DFT results

crystal  symmetry  case  method  remark  result  lab value
Cu2BiSbS4  P21/m  -  PBE+D4  -  formation energy -0.4 eV per atom  -
GeSiN$_{2}$O  Cm  +3% strain applied along the [010] axis  DFT-PBE  -  volume 13 Å³ per atom  -
ordered Sb$_{2}$Se$_{1.5}$Te$_{1.5}$  Pmn2$_{1}$  -  PET-MAD-S 1.6+D3(BJ) (machine-learned potential)  -  volume 31 Å³ per atom  -
Ni$_{4}$PdCuSn$_{2}$  R$\bar{3}$m  -  LDA (VWN)  -  density of states within about 0.2 eV of the Fermi level 0.549 states/eV per atom  -
BaCdMn2O6  P-6m2  -  DFT-PBE  doubtful  density of states within about 0.2 eV of the Fermi level 0.036 states/eV per atom; spin polarisation near the Fermi level 52.43 %  -
ordered TlGaSe$_{1.5}$Te$_{0.5}$  R3m  -  PBE+D3(BJ)  -  density 6.684 g/cm³; mean distance to the nearest neighbour 2.630 Å; lattice constant a 4.010 Å; lattice constant c 48.84 Å; mean distance from the Tl site to its 4 nearest neighbours 2.753 Å  -
NbP  P-6m2  +0.5% biaxial strain in the (0001) plane  DFT-PBEsol  -  strain normal to the (0001) plane -0.374 %  -
w-boron nitride  P6$_{3}$mc  +3.38% [1$\bar{1}$00]/[11$\bar{2}$0] shear strain  PET-OMAD-S (machine-learned potential)  -  lowest optical phonon at the zone centre (negative if imaginary) 441.8 cm⁻¹  -
ZrZn$_{2}$Al  P4/mmm  lattice fixed to that of ZrZn$_{2}$Ga  rSCAN  -  density of states within about 0.2 eV of the Fermi level 0.293 states/eV per atom; mean Fermi velocity 6.645 10⁵ m/s  -
indium(I) chloride  I4/mmm  lattice fixed to that of HgCl  rev-vdW-DF2  -  calculated band gap 0.0 eV  -
cubic HfO2  Fm-3m  -  HSE06@PBE  -  calculated band gap 5.6 eV  HfO2 (phase not stated): band gap 5.9 eV
ordered Mo$_{0.375}$W$_{0.625}$N  C2/m  -  PET-OMat-S (machine-learned potential)  doubtful: the cells may differ in a second way, such as a distortion that only some of them made, so their differences needn't come from the stated change  bulk modulus 356 GPa  -
Sr$_{2}$ZrSnO$_{6}$  I4/m  -  MACE-MPA-0 (machine-learned potential)  -  volume 14 Å³ per atom  -
ordered In$_{0.75}$Ga$_{0.25}$Te$_{0.875}$S$_{0.125}$  Amm2  -  DFT (r2SCAN)  -  longest distance from In to its first shell of neighbours 3.672 Å  -
ordered Sn$_{0.25}$Si$_{0.75}$  P3m1  lattice fixed to that of GeSi$_{3}$  DFT (LDA)  -  bulk modulus 124 GPa  -
In$_{3}$AlGa$_{2}$Se$_{6}$  -  freestanding sheet, biaxial strain ε$_{∥}$ = +4.8%  HSE06@PBE  doubtful  ionization energy 6.3 eV  -
Ru$_{2}$Co  C2/c  lattice fixed to that of Ru$_{2}$Rh  DFT (LDA)  doubtful  largest spin moment on one atom 0.959 μB  -
Ti$_{4}$C$_{3}$  R$\bar{3}$m  -1.5% (10$\bar{1}$0) biaxial strain  DFT (LDA)  -  density of states within about 0.2 eV of the Fermi level 0.716 states/eV per atom  -
BaSrMgReO6  F-43m  -  PW91  -  density of states within about 0.2 eV of the Fermi level 0.391 states/eV per atom; spin polarisation near the Fermi level 77.24 %; largest spin moment on one atom 0.657 μB  -
ZrTa$_{2}$Mo  P2/m  pressurized to 10 GPa  EAM (force field)  -  volume 17 Å³ per atom  -
Cu$_{3}$TeS$_{3}$Cl  R3m  +3% biaxial strain in (0001), no Poisson relaxation  B3PW91  -  calculated smallest direct gap 1.795 eV  -
InGaAl₂S₅O  P1  -1.5% biaxial strain in the (001) plane  DFT-PBEsol  -  volume 18 Å³ per atom  -
SrPbTi$_{2}$O$_{6}$  P4mm  -  DFT-PBE  -  electron effective mass 0.70 electron masses  -
Bi4S3Te3  R3m  -2% uniaxial strain along [1-100]  PBE+D3(BJ)  -  volume 29 Å³ per atom  -
AgInPI  R3m  -  DFT-PBEsol  -  formation energy -0.1 eV per atom  -
TaSi$_{3}$C$_{4}$  P3m1  -  DFT-PBE  -  density of states within about 0.4 eV of the Fermi level 0.154 states/eV per atom  -
B3Al2NP4  Cm  -  DFT-PBEsol  -  formation energy -0.2 eV per atom  -
tetragonal TlInTe2  I4/mcm  -  rSCAN  -  volume 34 Å³ per atom  volume 32.38 Å³/atom (diffraction)
ReFePdNi$_{5}$  P4/mmm  -  MACE-MPA-0 (machine-learned potential)  -  shear modulus (Hill average) 90.46 GPa; Young's modulus (Hill average) 236.4 GPa; elastic constant C11 281.7 GPa; elastic constant C12 175.0 GPa; elastic constant C13 158.2 GPa; elastic constant C33 288.3 GPa  -
HgZnBiBr  P3m1  -  PET-OMat-S (machine-learned potential)  without LO-TO splitting  highest zone-center phonon 167 cm⁻¹  -
pyrochlore Pb2Ta2O7  Fd-3m  -  DFT-PBE  -  lattice constant a 10.81 Å; density 9.340 g/cm³; mean distance to the nearest neighbour 2.105 Å; shortest distance from O to its first shell of neighbours 2.017 Å; longest distance from O to its first shell of neighbours 2.341 Å  -
ordered CdSe$_{0.2}$Te$_{0.8}$  I4/mmm  -  MACE-MPA-0 (machine-learned potential)  -  volume 28 Å³ per atom  -